DFT results

## Sr2Ir3Ge (R-3m)
SevenNet-l3i5 (machine-learned potential) results
remark: without LO-TO splitting
top zone-centre optical mode: 169 cm-1

## Sc2Se3 (R-3, No. 148)
PET-OMAD-S (machine-learned potential) results
remark: without LO-TO splitting
top zone-centre optical mode: 310 cm-1

## cubic Si3N4, (111) in-plane biaxial strain of +2%
r2SCAN results
remark: without LO-TO splitting
top zone-centre optical mode: 937 cm-1
measured: unstrained Si3N4 (P63/m): highest zone-centre phonon 1047 cm⁻¹ (Raman)

## Na2YBiTe3Se (Pm), -2% biaxial strain in the (010) plane
PBEsol results
remark: without LO-TO splitting
top zone-centre optical mode: 183 cm-1